First-principles data

formula; symmetry; functional; result; experiment
hexagonal lead selenide; P63/mmc; MACE-MPA-0 (machine-learned potential); "G_VRH 18.63 GPa; Hill-averaged Young's modulus 48.91 GPa; C11 59.29 GPa; C12 30.68 GPa; C13 32.99 GPa; C33 85.44 GPa"; PbSe (Fm-3m): shear modulus 26.2 GPa (isotropic average of measured elastic constants), Young's modulus 64.8 GPa
rhombohedral aluminum telluride; R-3; r²SCAN; "G_VRH 24.43 GPa; Hill-averaged Young's modulus 61.54 GPa; C11 92.26 GPa; C12 31.73 GPa; C13 16.87 GPa; C33 74.10 GPa"; -
rhombohedral BaIrRh2In4; R-3m; PET-OMat-S (machine-learned potential); "G_VRH 35.12 GPa; Hill-averaged Young's modulus 89.11 GPa; C11 144.1 GPa; C12 57.16 GPa; C13 32.38 GPa; C33 79.79 GPa"; -
triclinic HgZnCdSSe2; P1; Stillinger-Weber (force field); "G_VRH 28.31 GPa; Hill-averaged Young's modulus 73.68 GPa; mixing energy relative to HgZn2SSe2 and HgCd2SSe2 in the Cm structure 4.964 meV per atom; Hill-averaged Poisson ratio 0.301; aggregate compressional wave velocity VP 3.987 km s⁻¹; shear sound speed (polycrystalline) 2.126 km s⁻¹"; -
rhombohedral BaSrLa2CoTe2O12; R3; MACE-MPA-0 (machine-learned potential); "G_VRH 42.24 GPa; Hill-averaged Young's modulus 110.5 GPa; highest zone-center phonon frequency of the computed cell 662.8 1/cm; mixing energy relative to Ba2La2CoTe2O12 and Sr2La2CoTe2O12 in the R-3 structure 3.055 meV per atom; Hill-averaged Poisson ratio 0.308; aggregate compressional wave velocity VP 4.894 km s⁻¹"; -
trigonal WAlN2; P3m1; PET-OMAD-S (machine-learned potential); "G_VRH 77.51 GPa; Hill-averaged Young's modulus 210.3 GPa; C11 324.1 GPa; C12 184.1 GPa; C13 180.5 GPa; C33 499.6 GPa"; -
monoclinic Sn3Se4; C2/m; MACE-MPA-0 (machine-learned potential); "G_VRH 11.74 GPa; Hill-averaged Young's modulus 31.28 GPa; Hill-averaged Poisson ratio 0.332; aggregate compressional wave velocity VP 2.928 km s⁻¹; shear sound speed (polycrystalline) 1.468 km s⁻¹; Debye temperature from elastic constants 159.1 K"; -
trigonal ZnSnWO6; P-31c; GGA-PBEsol; "G_VRH 81.59 GPa; Hill-averaged Young's modulus 214.2 GPa; C11 305.0 GPa; C12 155.3 GPa; C13 137.9 GPa; C33 254.4 GPa"; -